First-principles data

[DFT-HSE06] Eu₃HgSTe₃ (space group R3m), (112̄0) in-plane biaxial strain of +1%: magnetic moment = 2.62 μ_B/atom
[DFT-r2SCAN] RbCoGaF6 (space group P-31m): magnetic moment = 0.36 μ_B/atom
[HISS] C₄H₁₄Br₂CoN₂O₆ (space group P2₁/c): magnetic moment = 0.10 μ_B/atom
[SCAN+rVV10] Co2Ag3Al3 (space group P4/mmm), at 5 GPa: magnetic moment = 0.26 μ_B/atom
[DFT-r2SCAN] TaTi₃Co₁₂ (space group Immm), at 1.5 GPa (remark: doubtful): magnetic moment = 0.89 μ_B/atom
[PBEsol+SOC] TiFeNiAl (space group F4̄3m) (remark: doubtful): magnetic moment = 0.06 μ_B/atom
[r2SCAN+rVV10] VHf₂Se₆ (space group P3̄1m): magnetic moment = 0.13 μ_B/atom
[DFT-PBEsol] K₄NiO₄ (space group C2/m), AFM, alternating (001) planes: magnetic moment = 0.00 μ_B/atom
[DFT-HSE06] Co₂WAl₂ (space group I4/mmm): magnetic moment = 0.80 μ_B/atom
[DFT (LDA)] Ba₃RuFe₂Se₉ (space group P3̄m1): magnetic moment = 0.60 μ_B/atom
[SCAN+rVV10] TiNb₃CrN₅ (space group Imm2): magnetic moment = 0.22 μ_B/atom
[DFT-HSE06] FeCo₂Ni₉ (space group P4/mmm) (remark: doubtful: the cells may be in different spin or electronic states, so their differences needn't come from the stated change): magnetic moment = 1.18 μ_B/atom
[DFT-HSE06] C6H18Cr2N12 (space group R-3), -0.8% uniaxial strain along [1-100]: magnetic moment = 0.16 μ_B/atom
[DFT-r2SCAN] Ti5Cu3Ga2 (space group P3m1): magnetic moment = 0.07 μ_B/atom
[PBEsol0] SrCaFeN₂ (space group C2/m): magnetic moment = 0.00 μ_B/atom
[DFT-PBEsol] MnF₃ (manganese(III) fluoride) (space group C2/c), spin spiral, turn angle 90°: magnetic moment = 0.00 μ_B/atom
[HSE12s] Ni₂Co₃Pd₂ (space group C2/m): magnetic moment = 1.24 μ_B/atom
[DFT-PBEsol] Co₅RhPt₂ (space group P3m1): magnetic moment = 1.22 μ_B/atom
[OFR2] UCuP₂ (space group P4/nmm): magnetic moment = 0.55 μ_B/atom; vs measured: UCuP2 (I4/mmm): net moment = 0.245 μB/atom (by magnetic measurements, on a single crystal)
[DFT-HSE06] TaMo3O8 (space group R-3), on the lattice of TaRu3O8: magnetic moment = 0.58 μ_B/atom
[DFT-r2SCAN] Co₂NiCu₃Sn₂ (space group Pm), -1% [001] uniaxial strain: magnetic moment = 0.36 μ_B/atom
[DFT (LDA)] FeBr₃ (iron(III) bromide) (space group R3̄), at 1 GPa: magnetic moment = 0.00 μ_B/atom
[DFT-PBEsol] UNi₄In (space group F4̄3m), +1.5% [110] uniaxial strain: magnetic moment = 0.05 μ_B/atom
[HLE17] Hf₃NbCu₄ (space group P4/mmm) (remark: doubtful): magnetic moment = 0.19 μ_B/atom
[rMS-RPBEl] cubic SrVO3 (space group Pm-3m): magnetic moment = 0.20 μ_B/atom
[TASK] VS₂ (vanadium disulfide) (space group R3m), cell parameters taken from TaS₂: magnetic moment = 0.33 μ_B/atom
[DFT-PBEsol] Co₃Cu₂AgIn₂ (space group R3m) (remark: doubtful: the cells may be in different spin or electronic states, so their differences needn't come from the stated change): magnetic moment = 0.07 μ_B/atom
[DFT-PBEsol] RuNi₃Cu₄ (space group Cmm2), shear strain of +1.12% between the [010] and [100] directions: magnetic moment = 0.13 μ_B/atom
[r2SCAN+rVV10] Ti4CoAu8Al3 (space group P4/mmm), at 8 GPa: magnetic moment = 0.36 μ_B/atom
[DFT-HSE06] Cs₂NiRhS₄ (space group P2/c): magnetic moment = 0.12 μ_B/atom
[DFT-PBEsol] CoAl₅ (space group P3̄m1), cell parameters taken from PtAl₅: magnetic moment = 0.09 μ_B/atom
[DFT-PBEsol] Ba₃NiO₄ (space group R3̄c), (0001) in-plane biaxial strain of -0.5%: magnetic moment = 0.25 μ_B/atom